Simulation summary

When KBiO₃ (potassium bismuthate) [R-3] is calculated with MACE-MPA-0 (machine-learned potential), the second-order elastic constant C44 is 14.90 GPa, the largest normal-mode wavenumber at the simulation cell's Brillouin-zone center is 552.2 1/cm, the ν_VRH is 0.302, the polycrystalline longitudinal sound velocity is 3.666 km s⁻¹, the S-wave velocity of the polycrystalline material is 1.954 km s⁻¹ and the Debye temperature derived from elastic moduli is 247.6 K. When the (11-20) surface of HfSiC2 [R3m] (9.8 Å film) is calculated with DFT (PBEsol), the γ_surf is 1.6 J/m2. We ran PBE+D3(BJ) on Ga replacing Si in ordered Ge₁.₅Si₁.₅N₄ [P-6] (1/6 substitution) (remark: doubtful: it includes the strain energy of another functional's geometry) and found that its substitution energy E_sub is 3.7 eV. When AgGaTe₂ (silver gallium telluride) [I-42d] is calculated with r2SCAN meta-GGA, the electron effective mass m* is 0.08 mₑ. When Ca₂SbCl [P3m1] is calculated with DFT (PBEsol), the bulk modulus B is 30 GPa. When the (010) surface of CdAl2SnSb4 [Cm] (9.0 Å film) is calculated with DFT (PBEsol), the ionization energy is 4.7 eV. We ran DFT (PBE) on the (111) surface of Cs2SnI6 [Fm-3m] (6.7 Å film) (remark: doubtful: it includes the strain energy of another functional's geometry) and found that its γ_surf is 0.1 J/m2. When a (11-20)-oriented hcp aluminum surface (9.9 Å thick) is calculated with DFT-LDA, the density of electronic states g(E) within roughly 0.2 eV on either side of the Fermi level is 0.474 states/eV per atom. We ran DFT (PBEsol) on ordered Ge₀.₁₂₅Si₀.₈₇₅ [R3] and found that its a-axis lattice constant is 9.394 Å and its cell parameter along the c axis is 5.742 Å. Experimentally, ZrP2 (Pnma) has a = 6.493, b = 3.512, c = 8.743 Å (distorted PbCl2 type, orthorhombic, Pnma setting, powder XRD, on the paper's own axes) and a density of 5.098 g/cm³ (X-ray). When ZrP₂ (zirconium diphosphide) [Pnma] is calculated with DFT (PBEsol), the a-axis lattice constant is 6.414 Å, the length of lattice vector b is 3.478 Å, the cell parameter along the c axis is 8.723 Å, the D_calc is 5.228 g/cc, the average nearest-neighbor distance is 2.579 Å and the smallest interatomic separation is 2.364 Å. When Sn replacing Tl (site 5 of 5) in Li₆CdTl₅ [P3m1] (1/15 substitution) is calculated with DFT (PBEsol), the density of electronic states g(E) within roughly 0.4 eV on either side of the Fermi level is 0.335 states/eV per atom. We ran RPBE on P replacing S (site 1 of 2) in WSeS (tungsten sulfoselenide) [C2/m] (1/8 substitution) (remark: doubtful: it includes the strain energy of another functional's geometry) and found that its substitution energy E_sub is 1.7 eV. We ran DFT (PBE) on Cd replacing In in InGaScSb₃ [I4mm] (1/5 substitution) and found that its density of electronic states g(E) within roughly 0.4 eV on either side of the Fermi level is 0.481 states/eV per atom. We ran DFT-LDA on Cd₂Zn₃S₃Se₂ [R3m] and found that its electron effective mass m* is 0.10 mₑ. When Au2Ag3Pd3In2 [Pm] is calculated with PW91, the density of electronic states g(E) within roughly 0.4 eV on either side of the Fermi level is 0.321 states/eV per atom. In the lab, CdO (Fm-3m) shows a mean surface energy of 0.5 J/m² (rough surface enthalpy from heat of dissolution of powder, heat of solution calorimetry). We ran DFT-LDA on the (110) surface plane of CdO (cadmium oxide) [F-43m] (5.4 Å thick) (remark: doubtful: it includes the strain energy of another functional's geometry) and found that its γ_surf is 1.1 J/m2. When neutral interstitial In in ordered In₀.₅Ga₀.₅Te [R-3m] (relative to the pure elements, supercell of 28 atoms) is calculated with DFT (PBEsol) (remark: doubtful), the formation energy is 1.7 eV. We ran PBE+D3(BJ) on ordered Cs₀.₅K₀.₅Cl [P4/mmm] (remark: doubtful: the cell and its end members may not have kept one structure) and found that its mixing enthalpy with respect to Pm-3m CsCl and Pm-3m KCl is 40.29 meV atom⁻¹. When TiVO₄ [I-4m2] is calculated with PET-OMat-S (machine-learned potential), the lowest ω_opt(Γ) (< 0 if imaginary) is 88.50 1/cm. When a (100)-oriented Au₃CuSn₄ surface [C2/m] (11.0 Å thick) is calculated with DFT (PBE), the average nearest-neighbor distance is 2.691 Å, the slab thickness between the outermost nuclei is 10.38 Å and the smallest interatomic separation is 2.612 Å. When a (110)-oriented CsCl-type rhodium aluminide surface (6.4 Å thick) is calculated with DFT (PBE), the calculated energy band gap is 0.0 eV. As measured, bulk CaSe (NaCl structure, Fm-3m) has a smallest direct gap of 4.9 eV (2 K, at X). When a (110)-oriented rock-salt calcium selenide surface (4.2 Å thick) is calculated with HSE06 hybrid DFT, the calculated lowest direct band-gap energy E_dir is 3.322 eV. When a (010) film of HfNi (about 15 Å thick, with Ti for the outermost Hf) is calculated with DFT (PBEsol), the work function φ is 4.1 eV. When a slab model of the (110) surface of TiTaSi₄ (thickness ≈ 8 Å, indices referred to the ordered cell, Ge substituted for the outermost Si) is calculated with DFT (PBEsol), the work function φ is 4.3 eV. Experiment gives Mg0.5Zn0.5O (alloy) a band gap of 4.5 eV (film, metastable solid solution). When ordered Mg₀.₅Zn₀.₅O [P3m1] is calculated with DFT (PBEsol), the calculated widest band gap in the vicinity of the Fermi level is 1.542 eV and the calculated ε(lowest unoccupied) − ε(highest occupied) is 1.542 eV. We ran PBEsol+D3 on In substituting for Cd in CsCdBr3 [P63/mmc] (1 in 6) (remark: doubtful: it includes the strain energy of another functional's geometry) and found that its substitution energy E_sub is 0.7 eV. We ran DFT (PBE) on the (11-20) surface of GeSi3C3Sn [P3m1] (3.4 Å film) and found that its EA is 4.1 eV. We ran revPBE on Pb replacing Sb (6-fold site) in GeSb₄Te₄ [P-3m1] (1/16 substitution) and found that its calculated ε(lowest unoccupied) − ε(highest occupied) is 0.000 eV. We ran DFT (PBE) on the (0001) surface of Sc2O3 [P-3m1] (11.1 Å film) and found that its ionization energy is 6.9 eV. We ran DFT (PBE) on InAlCTe [R3m] and found that its electron effective mass m* is 0.09 mₑ. We ran DFT (PBEsol) on a (100)-oriented PdNiGeSi surface [Pmn2₁] (5.2 Å thick) and found that its average nearest-neighbor distance is 2.306 Å, its slab thickness between the outermost nuclei is 3.465 Å and its smallest interatomic separation is 2.244 Å. When Ti replacing B in w-boron nitride [P6₃mc] (1/24 substitution) is calculated with WC, the largest local magnetic moment (spin contribution) is 0.536 Bohr magnetons.